Simulation summary

At the HSE06+D3 level, tetragonal CHN in I4mm (remark: doubtful: two programs disagree under rVV10) shows a unit-cell edge length a of 4.424 Å. In experiments on it, a = 4.63, c = 4.34 Å (phase I (tetragonal, high-temperature), diffraction).
According to HSE06 hybrid DFT, C4H7I2NTe2 in Cc has a unit-cell edge length a of 18.68 Å, a length of lattice vector b of 6.428 Å, a lattice parameter c of 13.60 Å, a ρ of 3.156 g/cm^3, an average nearest-neighbour interatomic distance of 1.482 Å and a β (conventional cell) of 131.9 degrees.
At the r2SCAN meta-GGA level, Mn in P6_3/mmc shows a unit-cell edge length a of 2.460 Å, a lattice parameter c of 11.95 Å, a ρ of 8.739 g/cm^3, an average nearest-neighbour interatomic distance of 2.442 Å, a d_min(Mn–first shell) of 2.438 Å and a d_max from Mn to its first coordination shell of 2.460 Å. Experiment gives Mn (body-centred cubic) a density of 7.43 g/cm³.
According to r2SCAN meta-GGA, ordered SrCuSi0.5Ge1.5 in Amm2 has a unit-cell edge length a of 4.103 Å, a length of lattice vector b of 4.465 Å, a lattice parameter c of 17.77 Å, a ρ of 5.595 g/cm^3 and an average nearest-neighbour interatomic distance of 2.634 Å.
According to DFT (PBEsol), NpIr2Si2 in P4/nmm (+0.75% uniaxial strain along [001]) (remark: not the ground state) has a unit-cell edge length a of 4.071 Å, a lattice parameter c of 9.886 Å, a ρ of 13.74 g/cm^3, an average nearest-neighbour interatomic distance of 2.527 Å, a d_min(Np–first shell) of 3.088 Å and a d_max from Np to its first coordination shell of 3.255 Å.
At the r2SCAN meta-GGA level, V4Co3CaO12 in Im-3 shows a unit-cell edge length a of 7.320 Å, a ρ of 5.187 g/cm^3 and an average nearest-neighbour interatomic distance of 1.973 Å. When V4Co3CaO12 (Im-3) is measured, a = 7.343 Å.
According to r2SCAN meta-GGA, ordered In0.5Al0.5Se0.25S0.75 in Cm (ordered, space group Cm, 40% unlike pairs) has a unit-cell edge length a of 10.79 Å, a length of lattice vector b of 5.815 Å, a lattice parameter c of 6.822 Å, a ρ of 3.569 g/cm^3 and an average nearest-neighbour interatomic distance of 2.392 Å.
According to rev-vdW-DF2, NdS3 in Cmcm has a unit-cell edge length a of 3.751 Å, a length of lattice vector b of 23.23 Å, a lattice parameter c of 3.751 Å, a ρ of 4.886 g/cm^3, an average nearest-neighbour interatomic distance of 2.715 Å and a d_min(Nd–first shell) of 2.778 Å.